Simulation summary

At the PBEsol level, MgPtSn (F-43m, cubic) shows a lowest q = 0 optical phonon frequency ν_opt (minus sign if imaginary) of 145.3 cm^-1, an electron-phonon coupling constant λ of 0.328 and a mean free path le of conduction electrons at 300 K of 14.42 nm.
At the LDA level, GaAl3As2Sb2 (P3m1) (+2.25% shear strain between [0001] and [11-20]) shows a strain energy Es of 1.062 meV atom⁻¹ and a shear stress σs of 0.602 GPa.
At the HISS level, SiGeO4 (Cm, monoclinic) shows a volume of 16.9 Å³ per atom.
At the SevenNet-l3i5 (machine-learned potential) level, Ni2In (Fd-3m, cubic) shows a bulk modulus B of 141 GPa.
At the r2SCAN+D3(BJ) level, ZnIn2O4 (R3m, rhombohedral) (remark: without LO-TO splitting) shows a highest optical phonon frequency at Γ of 654 cm^-1.
According to HSE06+D3, CaClI (C2/m, monoclinic) (at 2 GPa) has a volume of 31.8 Å³ per atom.
At the BEEF-vdW level, ZrSeTe (P-3m1) shows a mean density of states in a window of roughly ±0.2 eV centred on EF of 0.270 states/eV per atom.
At the HSE06 level, PbSi3Ge4 (R3m, rhombohedral) (-0.75% biaxial strain in the (0001) plane) shows a mean density of states in a window of roughly ±0.2 eV centred on EF of 0.087 states/eV per atom, a strain energy Es of 1.223 meV atom⁻¹ and a mean in-plane normal stress in the tension-positive convention of -1.117 GPa.
According to PBEsol, KIF6 (R-3, rhombohedral) (remark: doubtful) has a CBM effective mass of 2.84 m0.
According to r2SCAN, RuCu4 (I4/mmm) has a volume of 12.0 Å³ per atom.
According to PBEsol, BaMnO2 (Cmcm) has a mean density of states in a window of roughly ±0.2 eV centred on EF of 0.282 states/eV per atom, a spin polarisation near the Fermi level of -36.45 %, a Voigt–Reuss–Hill shear modulus of 40.15 GPa, an isotropic Young's modulus in the Voigt–Reuss–Hill (VRH) scheme of 103.6 GPa, a largest single-site spin moment (m_max) of 3.055 μ_B and a Poisson's ratio (Voigt–Reuss–Hill average) of 0.290.
At the r2SCAN+rVV10 level, Ga3AlP2Sb2 (Pmm2) shows a ΔEf of -0.31 eV atom⁻¹.
According to r2SCAN+SOC, CV2 (P-3m1, trigonal) has a volume of 10.8 Å³ per atom. Measurements on CV2 (Pbcn) find a volume of 10.99 Å³/atom (diffraction).
At the HSE06 level, Zr6GaSi (Pm-3, cubic) shows a ΔEf of -0.31 eV atom⁻¹.
At the PET-OMat-S (machine-learned potential) level, TiRh4Zn2Ga (P4/mmm, tetragonal) shows a Voigt–Reuss–Hill shear modulus of 82.37 GPa, an isotropic Young's modulus in the Voigt–Reuss–Hill (VRH) scheme of 215.0 GPa, an elastic modulus C11 of 297.8 GPa, an elastic modulus C12 of 112.7 GPa, an elastic modulus C13 of 139.8 GPa and an elastic modulus C33 of 276.5 GPa.
According to r2SCAN+rVV10, RuGe (Pnma, orthorhombic) (on the lattice of NiGe) has a calculated Eg of 0.00 eV. Experimentally, unstrained RuGe (B20 cubic, P213) has a band gap of 0.15 eV (ceramic, electrical resistivity).